Calculated properties

We ran PBE+D3(BJ) on a nanosheet of WNbS4 (Pm) (2L) and found that its workfunction is 5.95 eV. Experiment gives MoSi2 (I4/mmm) a work function of 4.73 eV. When C11b moly disilicide(0 0 1) (11.7 Å thin film) is calculated with PBE, the workfunction is 4.45 eV. When the (100) surface of TiVCo2Si2 (Pmn21) (5.4 Å film) is calculated with r2SCAN, the workfunction is 4.74 eV. Measurements on C (graphene, P63/mmc) find a work function of 4.34 eV (monolayer, film). We ran MS2 on a nanosheet of graphite (carbon) (P63/mmc) (2L) (remark: doubtful) and found that its workfunction is 4.08 eV. We ran WC on the (100) surface of Pt2GeSi (Pmma) (7.5 Å film) and found that its workfunction is 5.01 eV. When a sheet of Al2TaNbTe8 is calculated with LDA, the workfunction is 5.11 eV. We ran PBEsol on Cr3VB3C(0 1 0) (Amm2) (7.3 Å thin film) (remark: doubtful) and found that its workfunction is 4.59 eV. We ran r2SCAN on the (100) surface of Ni2MnGa (I4/mmm) (7.5 Å film) and found that its workfunction is 4.46 eV. When a nanosheet of MoTaS2Se2 (Pm) (1 layer thick) is calculated with rev-vdW-DF2, the workfunction is 5.85 eV. When zinc-blende indium monobismuthide(1 1 0) (7.1 Å thin film) is calculated with PBEsol, the workfunction is 4.27 eV. When NbTaC2(11-20) (P-6m2) (9.2 Å thin film) is calculated with LDA, the workfunction is 4.40 eV. When Ni2Fe3(0001) (R-3m) (8.1 Å thin film) is calculated with r2SCAN, the workfunction is 3.66 eV.